| crystal | space group | system | method | result | experiment |
|---|---|---|---|---|---|
| CaY2O2 | I4/mmm | (100) surface, 3.9 Å film | PBEsol | E_vac − E_F 2.82 eV | - |
| BaPtGe | P2_13, no. 198 | - | r2SCAN | cell volume per atom 26.1 Å3/atom | volume = 25.59 Å³/atom (diffraction) |
| wurtzite-stannite Ag2ZnGeS4 | - | (010) surface plane, 13.9 Å film | HSE06 | average nearest-neighbor distance 2.308 Å; distance between the top and bottom atomic planes of the slab 11.95 Å; shortest interatomic distance d_min 2.221 Å | - |
| ordered CdS0.75Se0.25 | Pmn2_1, no. 31 | - | MACE-MPA-0 (machine-learned potential) | ΔE_f -0.65 eV atom⁻¹ | - |